First-principles data

La3Ru2Si3 (C2/m), on the lattice of La3Ru2Ge3
functional: hybrid DFT (HSE06)
density of states N(E) averaged over approximately E$_{F}$ ± 0.2 eV: 0.277 states/eV per atom

ScAuIn$_{5}$ (P4/mmm), -2% uniaxial strain along [001]
functional: WC
density of states N(E) averaged over approximately E$_{F}$ ± 0.2 eV: 0.445 states/eV per atom

plutonium antimonide (P6$_{3}$/mmc)
functional: DFT (r2SCAN)
density of states N(E) averaged over approximately E$_{F}$ ± 0.2 eV: 1.980 states/eV per atom
average band velocity magnitude at E$_{F}$: 0.662 10⁵ m/s
spin polarization around the Fermi energy: 98.92 %
largest atomic spin magnetic moment: 5.052 Bohr magnetons
energy per atom referenced to the Pm-3m structure: -87.80 meV atom⁻¹
experiment: PuSb (Fm-3m): ordered moment = 0.75 μB (single crystal, for Pu, neutron diffraction)

Hf$_{4}$CoGa$_{3}$ (Pmm2)
functional: BEEF-vdW
density of states N(E) averaged over approximately E$_{F}$ ± 0.2 eV: 0.631 states/eV per atom

MgCd$_{3}$Se$_{4}$ (C2/m), +3% uniaxial strain along [100]
functional: vdW-DF
density of states N(E) averaged over approximately E$_{F}$ ± 0.2 eV: 0.075 states/eV per atom

CsRbIrCl$_{4}$Br$_{2}$ (I-4m2), +3.6% biaxial strain in the (001) plane, other dimensions held
functional: AM05
remark: doubtful: the average over energy may be far from the value at the Fermi level itself, and can even change the other way
density of states N(E) averaged over approximately E$_{F}$ ± 0.2 eV: 0.868 states/eV per atom

Hf$_{3}$Ta$_{3}$Si$_{4}$ (Amm2), +2% uniaxial strain along [100]
functional: OFR2
density of states N(E) averaged over approximately E$_{F}$ ± 0.2 eV: 0.301 states/eV per atom

UPdSn (P6/mmm)
functional: HISS
density of states N(E) averaged over approximately E$_{F}$ ± 0.2 eV: 0.425 states/eV per atom